Benchmark for low-temperature Li3AsO4

Formation energy. Calculations give -2.011 eV/atom with PBE0, -2.004 eV/atom with DFT-HSE06, -2.123 eV/atom with MACE-MPA-0+D3(BJ) (machine-learned potential), -2.118 eV/atom with r2SCAN+rVV10, -1.987 eV/atom with DFT-PBEsol, -1.946 eV/atom with DFT-PBE, -2.099 eV/atom with r2SCANh and -2.087 eV/atom with DFT-r2SCAN. In the lab it is -1702 kJ/mol, or -2.205 eV/atom (formation enthalpy, 298 K, Barin's thermochemical tables) and -1702.4 kJ/mol, or -2.2055 eV/atom (formation enthalpy, 298.15 K).

Highest zone-center phonon (calculated without LO-TO splitting). Calculations give 845 cm⁻¹ with r2SCANh and 826 cm⁻¹ with DFT-r2SCAN. In the lab it is 870 cm⁻¹ (powder, infrared absorption).

Density. Calculations give 3.058 g/cm³ with DFT-PBE, 3.24 g/cm³ with r2SCAN+rVV10, 3.23 g/cm³ with r2SCANh, 3.2 g/cm³ with DFT-r2SCAN, 3.158 g/cm³ with DFT-PBEsol, 3.18 g/cm³ with DFT-HSE06 and 3.19 g/cm³ with PBE0. Experiment gives 3.07 g/cm³ (orthorhombic, 288 K).